Computed values

WC gives Al3As2Ga5P6 in No. 8 a calculated minimum direct band gap of 1.605 eV.
HSE06+D3(BJ) gives C8H18N2O4 in C2/m (at 4.5 GPa) a calculated minimum direct band gap of 6.573 eV.
PBEsol gives Br4ITl5 in No. 12 a calculated minimum direct band gap of 1.755 eV.
HSE06+D3 gives AlGePS in No. 156 a calculated minimum direct band gap of 2.729 eV, an arithmetic mean of the Voigt and Reuss shear moduli of 19.71 GPa, a Hill Young's modulus E_H of 49.12 GPa, a C11 of 136.6 GPa, a C12 of 29.67 GPa and a C13 of 7.78 GPa.
MGGAC gives La2O7Zr2 in No. 12 (biaxial ε_∥ = +3%, (001) plane) a calculated minimum direct band gap of 4.839 eV.
HSE06+D3 predicts that Cl6W in No. 148 has a calculated minimum direct band gap of 2.868 eV.
vdW-DF-C09 predicts that Pm2O3 in P-3m1 has a calculated minimum direct band gap of 4.205 eV.
CAM-B3LYP predicts that CdSnTe4Zn2 in No. 82 (biaxial ε_∥ = -0.75%, (001) plane) has a calculated minimum direct band gap of 4.096 eV.
GLLB-SC predicts that CaK2Se2 in No. 164 (biaxial ε_∥ = +0.8%, (10-10) plane) has a calculated minimum direct band gap of 4.839 eV.
r2SCAN predicts that Br6Li2Pt in No. 225 has a calculated minimum direct band gap of 1.169 eV.
GW (G₀W₀@HSE06) gives AuCNO in No. 6 (same cell size and shape as AgNCO) a calculated minimum direct band gap of 1.587 eV and a median photon energy of the optical transitions of 4.503 eV.
PBEsol gives AlAs3Ga3P in No. 25 a calculated minimum direct band gap of 0.996 eV.
HSE06+D3(BJ) predicts that C10H10Br2N2 in P-1 (at 4 GPa) has a calculated minimum direct band gap of 1.970 eV and a hole effective mass m_h* harmonically averaged over directions of 2.132 mₑ.
B3LYP gives delafossite CuO2Y in No. 166 (biaxial ε_∥ = +2%, (0001) plane) a calculated minimum direct band gap of 4.513 eV.
CAM-B3LYP predicts that B6P5Sb in Cm has a calculated minimum direct band gap of 4.490 eV.
PBEsol+D3 gives BaCu2Se4Si in No. 23 a calculated minimum direct band gap of 1.062 eV. In experiments on BaCu2Se4Si (P3221), the band gap is 2.62 eV (powder).
B3LYP predicts that Cs2InBiBr6 in Fm-3m (+2% biaxial strain in the (001) plane, other dimensions held) has a calculated minimum direct band gap of 2.080 eV.
rev-vdW-DF2 predicts that S6SnTiZr in No. 163 has a calculated minimum direct band gap of 0.524 eV.
rev-vdW-DF2 gives Ga2I6Sn in No. 146 a calculated minimum direct band gap of 1.739 eV.
LDA gives C10H6Cl2N4 in No. 2 a calculated minimum direct band gap of 1.645 eV.
PBEsol gives BaCuPTe4 in No. 82 (remark: doubtful: the gap is so narrow that the bands may be crossed or inverted) a calculated minimum direct band gap of 0.606 eV.
MS0 gives O12Sc6W in No. 148 (under biaxial strain of +2.4% in the (0001) plane, other dimensions fixed) a calculated minimum direct band gap of 3.573 eV.
PBEsol gives O3Sb2 in No. 167 a calculated minimum direct band gap of 2.265 eV. In the lab, O3Sb2 (Pccn) shows a band gap of 3.32 eV (powder, UV-Vis diffuse reflectance).
r2SCAN-L predicts that C10H5F5Fe in No. 11 (under 2 GPa) has a calculated minimum direct band gap of 2.884 eV.
LDA+U gives Br3OV in No. 39 a calculated minimum direct band gap of 2.148 eV.
vdW-DF-cx predicts that Sn2Si5C in I-4 (+3.6% biaxial strain in the (001) plane, other dimensions held) (remark: doubtful: the gap is so narrow that the bands may be crossed or inverted) has a calculated minimum direct band gap of 0.222 eV.
PBEsol gives zircon-type O4VY (biaxial ε_∥ = +2%, (100) plane) a calculated minimum direct band gap of 2.832 eV. As measured, unstrained O4VY (I41/amd) has a band gap of 3.7 eV (host lattice of activated phosphor).
LDA gives Ag2ZnGa2S5 in Cm a calculated minimum direct band gap of 0.399 eV.
DD-RSH-CAM predicts that SeO2 in P42/mbc (at 4.5 GPa) has a calculated minimum direct band gap of 6.316 eV and a median photon energy of the optical transitions of 9.945 eV.
PBEsol predicts that OSiSr3 in No. 62 (+4.5% shear deformation between [010] and [001]) has a calculated minimum direct band gap of 0.259 eV. When OSiSr3 (Pnma) is measured, the optical gap is 0.84 eV (from a Tauc plot for a direct gap, at room temperature, by diffuse reflectance, on a pressed powder).
evGW0@PBEsol predicts that In2Li2STe3 in No. 5 has a calculated minimum direct band gap of 2.513 eV.
HSE06 predicts that Al3Cu3SeS5 in P31m has a calculated minimum direct band gap of 2.398 eV and a hole effective mass m_h* harmonically averaged over directions of 0.968 mₑ.